GdGa3B3 (space group R3m) was studied in GGA-PBEsol, where its energy of formation equals 0.2 eV/atom.

Pb2CGe (space group P3m1) was studied in PBE+D3(BJ), where its energy of formation equals 1.1 eV/atom.

21R-SiC (space group R3m) was studied in TPSS (remark: doubtful: it includes the strain energy of another functional's geometry), where its energy of formation equals -0.4 eV/atom. In experiments on SiC (phase not stated), the formation enthalpy is -65.3 kJ/mol (298 K).

Within PET-OMAD-S+D3(BJ) (machine-learned potential), BiSbTe3 (space group R3m) is found to have an energy of formation of -0.2 eV/atom.

Within r2SCAN meta-GGA, cubic perovskite RuSrO3 (remark: doubtful: it includes the strain energy of another functional's geometry) is found to have an energy of formation of -2.1 eV/atom.

Within PBE+SOC, NaLiMg2Pd2H6 (space group P-3m1) is found to have an energy of formation of -0.2 eV/atom.

Within vdW-DF-C09, GaBAs2 (space group R3m) is found to have an energy of formation of 0.0 eV/atom.

Within GGA-PBE, HfCdO3 (space group Cm) is found to have an energy of formation of -2.4 eV/atom.

Zr3SrBa2O9 (space group Cmmm) was studied in GGA-PBEsol, where its energy of formation equals -3.4 eV/atom.

TaNbCo4 (space group R-3m) (spins ferromagnetic) was studied in GGA-PBEsol, where its energy of formation equals -0.2 eV/atom.

ordered Mg0.25Zn0.75O (space group Pmm2) was studied in LAK, where its energy of formation equals -2.1 eV/atom.

W6AlSiC4 (space group P-6m2) was studied in r2SCAN meta-GGA, where its energy of formation equals 0.2 eV/atom.

CrHI (space group P63/mmc) was studied in GGA-PBE, where its energy of formation equals 0.0 eV/atom.

ZrGeO4 (space group P-4m2) was studied in GGA-PBE (remark: doubtful), where its energy of formation equals -2.3 eV/atom.

Within GGA-PBEsol, TiSiAs2O (space group Cm) is found to have an energy of formation of -0.9 eV/atom.

Within PBE+U, CrMgBO4 (space group Ccc2) is found to have an energy of formation of -2.6 eV/atom.

Within WC, Sc3Ga2Al3N8 (space group Cm) (remark: doubtful: it includes the strain energy of another functional's geometry) is found to have an energy of formation of -1.3 eV/atom.

Rb3HI2 (space group P4/mmm) was studied in PBE+D3(BJ), where its energy of formation equals -1.1 eV/atom.

Al2CuPt (space group P4/mmm) was studied in DFT-LDA, where its energy of formation equals -0.6 eV/atom.

Within PET-OMat-S (machine-learned potential), Al3Ni2Y (space group P6/mmm) is found to have an energy of formation of -0.7 eV/atom.

Within r²SCAN+rVV10, ZnSnTe2 (space group P-6m2) is found to have an energy of formation of -0.2 eV/atom.

ZrCl (space group R-3m) was studied in DFT-LDA, where its energy of formation equals -1.5 eV/atom. Experiment gives ZrCl (R-3m) a formation enthalpy of -63 kcal/mol (single crystal, 298.15 K).

Ni2PrSi3 (space group P6/mmm) was studied in GGA-PBEsol, where its energy of formation equals -0.7 eV/atom.

Within r²SCAN+rVV10, MgSnO2 (space group Pmn21) (remark: doubtful: it includes the strain energy of another functional's geometry) is found to have an energy of formation of -1.9 eV/atom.

ZrPb2GeO6 (space group Amm2) was studied in r²SCAN+rVV10, where its energy of formation equals -2.2 eV/atom.

Within rev-vdW-DF2, GeBi2Se2Te2 (space group R3m) is found to have an energy of formation of -0.2 eV/atom.

K4PbTe3 (space group I4/mcm) was studied in DFT-LDA, where its energy of formation equals -0.8 eV/atom.

Within r2SCAN meta-GGA, gamma-TiCu (space group P4/nmm) (remark: doubtful: it includes the strain energy of another functional's geometry) is found to have an energy of formation of -0.1 eV/atom. Measurements on TiCu (P4/nmm) find a formation enthalpy of -22.25 kJ/mol (calorimetry).

Y2GaBN4 (space group Pm) was studied in PET-MAD-S 1.6 (machine-learned potential), where its energy of formation equals -1.2 eV/atom.

Cu2NiRh2 (space group Immm) was studied in SevenNet-0 (machine-learned potential), where its energy of formation equals 0.0 eV/atom.

MoW2ZrN4 (space group P3m1) was studied in PET-OMat-S (machine-learned potential), where its energy of formation equals -0.6 eV/atom.

Within GGA-PBEsol, SrAl2B2Se7 (space group R32) is found to have an energy of formation of -0.6 eV/atom.